Calculated properties

Formula & Space group & System & Functional & Remark & Calculated band gap [eV] & observed \\
\hline
hexagonal CoMnGe & - & +2.4% biaxial strain in the (10-10) plane & HSE & - & 0.00 & - \\
GaAlBP3 & P3m1 & - & DSH & - & 1.75 & - \\
BaCsBr₃ & Pnma & - & HISS & - & 6.05 & - \\
InCdAsS & R3m & +1.5% uniaxial strain along [0001], other dimensions held & r2SCAN+D4 & - & 0.42 & - \\
AlTlCu₂S₃Se & P1 & - & HSE & - & 1.18 & - \\
M-type TaLuO₄ & C2/c & -1.5% uniaxial strain along [001] & r2SCAN+rVV10 & - & 4.58 & - \\
InTl₂CsBr₄ & P2/m & - & r²SCAN & - & 2.51 & - \\
KNaMgZnP2 & Pmm2 & - & mBEEF & - & 1.52 & - \\
SiP & R3m & +2% uniaxial strain along [1-100] & r2SCAN+D3(BJ) & - & 0.25 & unstrained SiP (Cmc21): band gap 1.71 eV \\
InSiS₃ & P3̄1m & -0.5% biaxial strain in the (0001) plane & rVV10 & - & 0.95 & - \\
Sn₂GeSi & P4̄m2 & at 4 GPa & r2SCAN0 & - & 1.41 & - \\
InS & R3̄m & - & PBE0 & - & 2.22 & InS (Pnnm): band gap 1.9 eV (single crystal, 300 K, optical measurements) \\
cubic perovskite MgRbCl₃ & - & +1% biaxial strain in the (110) plane & r2SCAN+D4 & - & 5.13 & - \\
BiBa₂K₂Sb & P4̄m2 & - & HSE & - & 1.46 & - \\
AlGa₅As₆ & C222 & - & HSE & - & 1.52 & - \\
AgTl2GaF6 & P-3m1 & - & GGA-PBEsol & - & 3.13 & - \\
AgInAt4 & I-4 & -0.8% biaxial strain in the (001) plane & GGA-PBEsol & - & 0.99 & - \\
Pb₂Zn₂SeS₃ & Pm & - & HSE & - & 2.49 & - \\
SnCdCu₂S₂Se₂ & C2 & +1.5% biaxial strain in the (001) plane, other dimensions held & r²SCAN & doubtful: the gap is so narrow that the bands may be crossed or inverted & 0.03 & - \\
Cd₂OTe & I4̄2d & -1.5% biaxial strain in the (001) plane & HSE & - & 0.48 & - \\
AgPd₂Sc & P4/mmm & on the lattice of ScPd2Cu & DFT-LDA & - & 0.00 & - \\
ZnAg₂SiS₂Se₂ & Fmm2 & on the lattice of Ag2ZnGeS2Se2 & EV93 & - & 1.04 & - \\
GaNaSe₂ & P3̄m1 & on the lattice of NaAlSe2 & MS2 & - & 1.12 & - \\
Zn₂NiSc₃ & P4/mmm & - & DFT-LDA & - & 0.00 & - \\